Simulation summary

HSE predicts that tetragonal VIr has a ΔE$_{f}$ of -0.59 eV atom⁻¹.
CHGNet 0.3.0 (machine-learned potential) predicts that Ti$_{4}$Co$_{7}$Ni [No. 10] (remark: without LO-TO splitting) has a maximum zone-center phonon frequency (no LO-TO splitting) of 288 1/cm.
r²SCAN predicts that ZnGePSb [No. 9] has a harmonic average of the effective mass of holes over crystal directions of 0.132 m0 and a Γ-point frequency of the computational cell's topmost phonon branch of 356.2 1/cm.
r²SCAN predicts that TiNi$_{2}$ [No. 63] (+2% strain applied along the [010] axis) has a softest optical mode frequency at q = 0 (negative if unstable) of 121.1 1/cm.
DFT-LDA predicts that K2SrSnTe4 [I-42m] (+1.5% uniaxial strain along [100]) has an E$_{strain}$ of 0.729 meV/atom and a uniaxial stress (tension positive) of 0.473 GPa.
HSE gives GaAl$_{3}$AsSb$_{3}$ [No. 38] a calculated band-gap energy of 0.50 eV.
GGA-PBEsol gives Sr$_{2}$SF$_{2}$ [No. 139] a bulk modulus K of 58 GPa.
GFN1-xTB (tight binding) predicts that SnGe$_{2}$Si$_{5}$ [No. 25] (-3.6% (100) biaxial strain) has a calculated band-gap energy of 0.00 eV.
HSE03 predicts that SnGe5C2 [Cmm2] has a volume per atom of 18.1 Å³ per atom.
HSE gives PtPd$_{2}$Al [No. 123] a calculated band-gap energy of 0.00 eV.
HSE predicts that HfCuGa [No. 187] has a Debye temperature from elastic constants of 375.5 K.
r²SCAN gives Ga$_{5}$Al$_{3}$P$_{5}$As$_{3}$ [No. 156] a calculated band-gap energy of 1.48 eV.
GGA-PBEsol gives Ga$_{3}$Al$_{2}$N$_{5}$ [No. 160] a volume per atom of 11.0 Å³ per atom.
G0W0+BSE gives hexagonal La$_{2}$O$_{3}$ (strained +3.6% in shear between [0001] and [11-20]) (remark: doubtful) a lowest direct exciton binding energy of 0.531 eV and a refractive index at 589 nm including excitonic effects of 2.177. In experiments on unstrained La2O3 (P-3m1), the refractive index is 2.03 (at 589 nm, only one index listed).
GGA-PBEsol predicts that Zn$_{4}$SSe$_{3}$ [No. 8] (-1% (001) biaxial strain) has an E$_{strain}$ of 1.395 meV/atom and an average in-plane normal stress (+ tensile, − compressive) of -1.046 GPa.
GGA-PBEsol predicts that Na$_{2}$YSbSe$_{4}$ [No. 10] (remark: without LO-TO splitting) has a maximum zone-center phonon frequency (no LO-TO splitting) of 209 1/cm.
r²SCAN predicts that BaSrScAsO$_{6}$ [No. 216] (remark: without LO-TO splitting) has a maximum zone-center phonon frequency (no LO-TO splitting) of 761 1/cm.
r²SCAN gives AgSnGaF$_{6}$ [No. 143] (-3% (0001) biaxial strain) an E$_{strain}$ of 8.785 meV/atom and an average in-plane normal stress (+ tensile, − compressive) of -3.522 GPa.
r²SCAN gives BaCa$_{2}$F$_{6}$ [No. 71] (in the BaPb$_{2}$F$_{6}$ lattice) a calculated band-gap energy of 6.86 eV.
SevenNet-0 (machine-learned potential) predicts that Mg$_{3}$Pd$_{2}$Ag$_{3}$ [No. 189] (remark: without LO-TO splitting) has a maximum zone-center phonon frequency (no LO-TO splitting) of 262 1/cm.
GGA-PBEsol gives LiLu$_{2}$RuO$_{6}$ [No. 14] (-0.8% strain applied along the [010] axis) a softest optical mode frequency at q = 0 (negative if unstable) of 56.17 1/cm.
LAK predicts that C40 CrSi2 [P6222] (at 5 GPa) has a volume per atom of 11.5 Å³ per atom. As measured, CrSi2 (P6422) at ambient pressure has a volume of 12.02 Å³/atom (diffraction).
PET-MAD-S 1.6 (machine-learned potential) predicts that As2Cs2SSe4Te [P1, No. 1] has a ΔE$_{f}$ of -0.51 eV atom⁻¹.
GGA-PBEsol predicts that MgZrZn$_{2}$ [No. 225] has a calculated band-gap energy of 0.00 eV.